We ran r2SCAN meta-GGA on 4H-germanium (+2.4% biaxial strain in the (11-20) plane) and found that its (11-20) out-of-plane strain is -0.811 %.
We ran HSE06 hybrid DFT on MoLi₃Se₃F₃ (R3) and found that its mass density is 4.045 g/cm^3, its average nearest-neighbor distance is 2.112 Å, its unit-cell parameter a is 5.685 Å, its lattice parameter c is 18.07 Å and its average distance from the Se site to its first coordination shell is 2.274 Å.
When RuYGeSi₂ (Fmm2) is calculated with HSE06 hybrid DFT, the DOS within ~0.4 eV of E_F is 0.295 states/eV per atom and the largest normal-mode wavenumber at the simulation cell's Brillouin-zone center is 469.6 1/cm.
When Al₂ScYO₆ (R-3) is calculated with GGA-PBEsol, the K_0 is 163 GPa.
We ran r2SCAN meta-GGA on Ga₄B₂As₃Sb₃ (P3m1) (+1.5% biaxial strain in the (0001) plane) (remark: without LO-TO splitting) and found that its top zone-centre optical mode is 630 1/cm.
We ran HSE06 hybrid DFT on ordered LiSn₀.₅Ge₀.₅SeS (Fmm2) and found that its lowest zone-centre optic mode frequency (negative when imaginary) is 52.60 1/cm.
We ran PET-OMAD-S+D3(BJ) (machine-learned potential) on Bi₂SrO₄ (C2/m) (-1.5% biaxial strain in the (100) plane) and found that its lowest zone-centre optic mode frequency (negative when imaginary) is 41.59 1/cm.
When SnRbAs (P3m1) is calculated with TASK, the theoretical minimum direct band gap is 1.210 eV.
When ordered CuIn₀.₅Ga₀.₅TeSe (P1) is calculated with GGA-PBEsol (remark: without LO-TO splitting), the top zone-centre optical mode is 224 1/cm.
We ran HSE06+D3(BJ) on silicon phosphide (SiP) (P-3m1) (+2% biaxial strain in the (0001) plane) and found that its theoretical minimum direct band gap is 2.363 eV. When unstrained SiP (Cmc21) is measured, the band gap is 1.71 eV.
When Ti2VGe6 (C222) is calculated with r2SCAN+SOC, the volume is 15.3 A^3/atom.
We ran MACE-MPA-0 (machine-learned potential) on NiSrSO₆ (P312) and found that its lowest zone-centre optic mode frequency (negative when imaginary) is 103.6 1/cm.
When monoclinic barium carbonate (at 4 GPa) is calculated with LC-ωPBE+SOC, the theoretical minimum direct band gap is 12.31 eV.
When Al₃CoTa₂ (R-3m) (at 5 GPa) is calculated with BEEF-vdW, the DOS within ~0.2 eV of E_F is 0.795 states/eV per atom.
When CdScCsI₆ (P312) is calculated with GGA-PBEsol, the elastic stiffness coefficient c33 is 11.68 GPa, the elastic stiffness coefficient c44 is 4.02 GPa, the Poisson's ratio from the Hill-averaged bulk and shear moduli is 0.340, the polycrystalline longitudinal sound velocity is 1.972 km s⁻¹, the polycrystalline transverse sound velocity is 0.970 km s⁻¹ and the elastic Debye temperature θ_D is 90.13 K.
We ran DFT-LDA on MoNaCs₂F₆ (Fm-3m) and found that its largest local spin magnetic moment μ_spin is 2.380 μ_B.
When Sn₃Cd₅Se₈ (R-3m) (+3% biaxial strain in the (0001) plane, other dimensions held) is calculated with PET-OMat-S (machine-learned potential), the lowest zone-centre optic mode frequency (negative when imaginary) is -53.78 1/cm.
We ran HSE06 hybrid DFT on Al₃CuNiPt (P4mm) and found that its E_f is -0.69 eV atom⁻¹.
When Ca₄NPTe (Cmcm) (on the lattice of Ca4NAsTe) is calculated with SOGGA11, the theoretical VBM–CBM gap is 0.95 eV.
When NbTa₂ (I4/mmm) is calculated with r2SCAN meta-GGA, the elastic stiffness coefficient c13 is 158.1 GPa, the elastic stiffness coefficient c33 is 271.0 GPa, the elastic stiffness coefficient c44 is 55.53 GPa, the Poisson's ratio from the Hill-averaged bulk and shear moduli is 0.369, the polycrystalline longitudinal sound velocity is 4.392 km s⁻¹ and the polycrystalline transverse sound velocity is 2.003 km s⁻¹.
When VHfSe₃Te (P3m1) is calculated with rVV10, the DOS within ~0.2 eV of E_F is 0.549 states/eV per atom, the electron spin polarization in an energy window around E_F is 67.75 %, the polycrystalline shear modulus in the Voigt-Reuss-Hill approximation is 16.24 GPa, the isotropic Young's modulus in the Voigt–Reuss–Hill (VRH) scheme is 42.41 GPa, the elastic stiffness coefficient c11 is 70.60 GPa and the elastic stiffness coefficient c12 is 33.87 GPa.
We ran MACE-MPA-0 (machine-learned potential) on ordered ZnS₀.₈Te₀.₂ (P3m1) and found that its E_f is -0.71 eV atom⁻¹.
We ran HSE06 hybrid DFT on Mg₃Te₂Cl₂ (I2₁3) and found that its theoretical minimum direct band gap is 3.422 eV.
When ZnFe₂MnN (P4/mmm) is calculated with HSE06 hybrid DFT, the volume is 11.9 A^3/atom.
When TaHfSi₂ (P4/mmm) (on the lattice of HfTaAl2) is calculated with GGA-PBEsol, the DOS within ~0.2 eV of E_F is 0.625 states/eV per atom, the direction-averaged ω_p is 6.534 eV, the unscreened plasma energy in the basal plane is 6.349 eV, the Drude ħω_p (c-axis component) is 6.888 eV, the ρ × λ (directional average) is 8.623 10⁻¹⁶ Ω m² and the (ρλ)_ab is 9.213 10⁻¹⁶ Ω m².
When Au2AgAl (R-3m) is calculated with GGA-PBEsol, the unit-cell parameter a is 2.993 Å, the lattice parameter c is 25.75 Å, the mass density is 13.19 g/cm^3 and the average nearest-neighbor distance is 2.692 Å.
When CdSiO3 (Ibam) is calculated with GW (G0W0 from r2SCAN), the theoretical VBM–CBM gap is 4.84 eV. Experimentally, CdSiO3 (P21/c) has a band gap of 5.1 eV (powder, 10 K, synchrotron UV-VUV luminescence excitation edge).
We ran r2SCAN meta-GGA on FeRuBaS₆ (P-6m2) (remark: without LO-TO splitting) and found that its top zone-centre optical mode is 421 1/cm.
When In₂AuPd (P4/mmm) (at 10 GPa) is calculated with HSE06 hybrid DFT, the lowest zone-centre optic mode frequency (negative when imaginary) is 72.97 1/cm.
When MgZn2O3 (P31m) is calculated with DFT-LDA (remark: doubtful: it includes the strain energy of another functional's geometry), the E_f is -2.15 eV atom⁻¹.
When kesterite ZnAg₂SiS₄ (+1.6% uniaxial strain along [110]) is calculated with HSE06 hybrid DFT, the unit-cell parameter a is 5.766 Å, the lattice parameter c is 10.19 Å, the mass density is 4.289 g/cm^3, the average nearest-neighbor distance is 2.274 Å, the min. Ag–1NN distance is 2.556 Å and the longest center-to-vertex distance in the Ag coordination polyhedron is 2.633 Å. In experiments on unstrained ZnAg2SiS4 (monoclinic, Pc), the density is 4.366 g/cm³ (calculated from X-ray cell).
We ran PET-OMat-S (machine-learned potential) on Al₃Sc₄N₇ (R-3m) and found that its polycrystalline shear modulus in the Voigt-Reuss-Hill approximation is 152.7 GPa, its isotropic Young's modulus in the Voigt–Reuss–Hill (VRH) scheme is 371.0 GPa, its elastic stiffness coefficient c11 is 438.5 GPa, its elastic stiffness coefficient c12 is 132.0 GPa, its elastic stiffness coefficient c13 is 78.33 GPa and its elastic stiffness coefficient c33 is 497.1 GPa.